We ran mBEEF on orthorhombic Fe10Ga5Si in Immm and found that its net magnetization is 1.4 Bohr magnetons per atom.

We ran HSE06 hybrid DFT on trigonal CrH6LiRb2 in P-3m1 and found that its net magnetization is 0.3 Bohr magnetons per atom.

When tetragonal CCoSc in P4_2/mmc (AFM stacking of FM (001) layers) is calculated with r2SCAN meta-GGA (remark: doubtful), the net magnetization is 0.0 Bohr magnetons per atom.

We ran vdW-DF-cx on Fe4PtPdNi2 in Cmmm (at 10 GPa) and found that its net magnetization is 1.6 Bohr magnetons per atom.

We ran WC on CsCl-type cobalt monosilicide in Pm-3m and found that its net magnetization is 0.2 Bohr magnetons per atom.

When Fe3GeO4 in I-42m (at 1.5 GPa) is calculated with GGA-PBEsol (remark: not the ground state), the net magnetization is 1.5 Bohr magnetons per atom.

When monoclinic O4TaV in P2/c is calculated with GGA-PBEsol, the net magnetization is 0.3 Bohr magnetons per atom.

We ran GGA-PBEsol on hematophanite (ClFe3O8Pb4) (at 3 GPa) and found that its net magnetization is 0.7 Bohr magnetons per atom.

When tetragonal FeGeSc in I4/mmm (FM spin arrangement) is calculated with WC, the net magnetization is 0.1 Bohr magnetons per atom.

When orthorhombic CoCu6 in Fmmm is calculated with r2SCAN meta-GGA, the net magnetization is 0.3 Bohr magnetons per atom.

We ran r2SCAN meta-GGA on orthorhombic Co5Mo2Rh in Amm2 (under biaxial strain of +3% in the (010) plane, other dimensions fixed) and found that its net magnetization is 0.5 Bohr magnetons per atom.

We ran r2SCAN+SOC on trigonal praseodymium oxyselenide in P-3m1 (constrained to the Pr2O2S lattice) and found that its net magnetization is 0.8 Bohr magnetons per atom.

In experiments on LaFeO3 (orthorhombic perovskite, Pnma), the saturation moment per atom is 0.0088 μB (single crystal, in a saturating field, weak ferromagnetic moment of canted antiferromagnet, bulk). We ran DFT-LDA on LaFeO3 in R-3c (spins parallel) and found that its net magnetization is 0.6 Bohr magnetons per atom.

We ran r2SCAN meta-GGA on rhombohedral CuF6Gd in R-3m (constrained to the LaCuF6 lattice) and found that its net magnetization is 1.1 Bohr magnetons per atom.

Experimentally, CrAs (zincblende, F-43m) has a saturation moment per atom of 1.5 μB (film, 300 K, epitaxial on GaAs(001), field in plane, SQUID magnetometry). We ran MS1 on CrAs in I41md (on the lattice of VAs) and found that its net magnetization is 0.9 Bohr magnetons per atom.

When half-Heusler ErNiSb (+1% (110) biaxial strain) is calculated with GGA-PBEsol, the net magnetization is 0.9 Bohr magnetons per atom.

We ran r2SCAN meta-GGA on tetragonal cesium tetrachloromanganate(II) in I4/mmm (remark: not the ground state) and found that its net magnetization is 0.7 Bohr magnetons per atom.

When triclinic C6H6Cl6FeO9Ru2 in P-1 is calculated with r2SCAN meta-GGA, the net magnetization is 0.1 Bohr magnetons per atom.

When manganese aluminum boride MAB phase in Cmmm (under biaxial strain of +2.4% in the (001) plane, other dimensions fixed) is calculated with r2SCAN meta-GGA, the net magnetization is 0.8 Bohr magnetons per atom.

We ran DFT-LDA on rhombohedral MgO3V in R-3 (AFM stacking of FM (10-10) layers) and found that its net magnetization is 0.0 Bohr magnetons per atom.

We ran HSE06 hybrid DFT on Magnéli phase O17V9 (+1.5% (001) biaxial strain) and found that its net magnetization is 0.4 Bohr magnetons per atom.

As measured, GdTaO4 (C2/c) has a saturation moment per atom of 1.147 μB (powder, saturating magnetisation at 2 K and 9 T). We ran GGA-PBEsol on M'-gadolinium tantalate and found that its net magnetization is 1.2 Bohr magnetons per atom.

We ran r2SCAN meta-GGA on Co3Pd5 in P2/m (remark: not the ground state) and found that its net magnetization is 0.0 Bohr magnetons per atom.

When trigonal CoCu5In4 in P3m1 is calculated with DFT-LDA, the net magnetization is 0.0 Bohr magnetons per atom.